First-principles data

| Formula | Symmetry | Method | Volume [Å³/atom] | lab value |
|---|---|---|---|---|
| forsterite (Mg2SiO4) | Pnma | r2SCAN meta-GGA | 10.3 | volume 10.33 Å³/atom (298 K, diffraction) |
| Al2CrTe4 | P-3m1 | r²SCAN+U+rVV10 | 30.1 | - |
| Ta4SnB4 | Immm | r2SCAN meta-GGA | 12.8 | - |
| SrCu2O4 | I41/amd | HSE06 hybrid DFT | 13.9 | - |
| AuAl | Pnma | r2SCAN meta-GGA | 17.2 | - |
| RaLa24As23 | P4/nnc | r²SCAN+rVV10 | 26.7 | - |
| antiperovskite La3SnC | - | r²SCAN+rVV10 | 28.1 | - |
| Sr3AcO3N | Immm | PBE0 | 18.3 | - |
| Sr7Nb6O21 | R-3 | r2SCAN meta-GGA | 13.3 | volume 13.20 Å³/atom (diffraction) |
| Ca24Mg7AuO32 | C2/m | PBE0 | 12.8 | - |
| NaPdP2 | C2/c | r2SCAN meta-GGA | 17.5 | - |
| K2S11 | C2 | r²SCAN+rVV10 | 26.5 | - |
| AgBe2InSe4 | I-4 | HSE06 hybrid DFT | 21.8 | - |
| Sc2NCl2 | R-3m | r²SCAN+rVV10 | 17.0 | - |
| PdCu2Be6 | Imma | r²SCAN+rVV10 | 9.2 | - |
| Sr5Nb2O10 | Pc | r²SCAN+rVV10 | 14.6 | - |
| Pd8InB | P-3m1 | DFT (PBEsol) | 14.4 | - |
| Sc2Ru3RhAl4 | Amm2 | r2SCAN meta-GGA | 14.9 | - |
| InP4O11 | P-1 | r²SCAN+rVV10 | 12.9 | - |
| Sc8Mg4Hf4As15Te | P4mm | r2SCAN meta-GGA | 20.8 | - |
| HfAl4C4 | P-3m1 | HSE06 hybrid DFT | 11.7 | - |
| Na2Ba2O3 | R-3m | r²SCAN+rVV10 | 17.4 | - |
| TiNiGe | Pnma | r2SCAN meta-GGA | 13.7 | - |
| defect chalcopyrite CdIn2Te4 | - | r²SCAN+rVV10 | 35.3 | volume 34.10 Å³/atom (diffraction) |
| TlBO2 | P-1 | r2SCAN meta-GGA | 16.9 | TlBO2 (P41): volume 15.91 Å³/atom (diffraction) |
| V16Si16As15Te | P4mm | r2SCAN meta-GGA | 14.4 | - |
| Sc3Sb2Se | Immm | r2SCAN meta-GGA | 23.8 | - |
| Pr2C24Br5 | C2/m | r²SCAN+rVV10 | 13.8 | - |
| Co3InN | Pm-3m | r2SCAN meta-GGA | 11.2 | - |
| Al13TiO7N9 | Pm | r2SCAN meta-GGA | 10.3 | - |
| KCu3Zr2O6 | P6_3/mcm | r2SCAN meta-GGA | 14.9 | - |
| Cs3Sc8S12 | P2/m | r2SCAN meta-GGA | 23.9 | - |